Computed values

| Formula | Symmetry | Functional | Remark | Result | measured |
|---|---|---|---|---|---|
| NiCo3Fe2O8 | C2/m | r2SCAN | - | formation energy from the elements -1.4 eV/atom | - |
| BiPS4 | P4/nbm | HSE06+D3 | - | net magnetic moment μ 0.0 Bohr magnetons per atom | - |
| Tl2CuCoCl6 | Cmc21 | r²SCAN+U+rVV10 | - | theoretical E_g (direct) 0.41 eV | - |
| Li5CuO3 | Cccm | HSE06 | - | theoretical energy gap 3.3 eV | - |
| MnBi2 | I4/mcm | PBE | - | mass per unit volume 10.70 g/cm3; formation energy ΔE_cp relative to the most competing phases 193 meV atom⁻¹; cohesive energy (E_coh) 2.80 eV/atom; N(E_F) 0.47 per eV per atom | - |
| Al2MoF9 | P-3m1 | r²SCAN+U | - | formation energy from the elements -3.5 eV/atom | - |
| Co13Ge3 | Pm-3m | r2SCAN | - | V/N 11 Å³/atom | - |
| MgMn4Te5 | Cmcm | r²SCAN+rVV10 | - | net magnetic moment μ 0.0 Bohr magnetons per atom | - |
| KAg2FeV2O8 | P-3 | r²SCAN+U | - | maximum local magnetic moment 4.03 μB; magnetization 0.00 T; energy by which FM order is favored over the best competing order -1 meV per magnetic atom | ordered moment = 3 μB (for Fe, 1.5 K, neutron powder diffraction) |
| LuHfRh2 | Fm-3m | PBE | - | shear modulus of elasticity 24.9 GPa; Young modulus 71 GPa | - |
| malayaite (CaSnSiO5) | - | r2SCAN | - | formation energy from the elements -2.8 eV/atom | - |
| Ba12Cr9Sb3O34 | R3 | r²SCAN+U | the magnetic order is undecided | maximum local magnetic moment 2.38 μB; magnetization 0.04 T; energy by which FM order is favored over the best competing order -81 meV per magnetic atom | - |
| LiMgVO4 | Cmcm | r2SCAN | - | V/N 11 Å³/atom | volume = 10.80 Å³/atom (293 K, diffraction) |
| Cs4Au3I13 | Im-3 | r²SCAN+rVV10 | - | formation energy from the elements -0.8 eV/atom | - |
| Ti2Sb | I4/mmm | PBE | - | formation energy from the elements -0.5 eV/atom | - |
| Mg2SiO4 | Cmc21 | r²SCAN0 | - | formation energy from the elements -2.9 eV/atom | Mg2SiO4 (forsterite, Pnma): formation enthalpy = -2177 kJ/mol, or -3.2236 eV/atom (298.15 K) |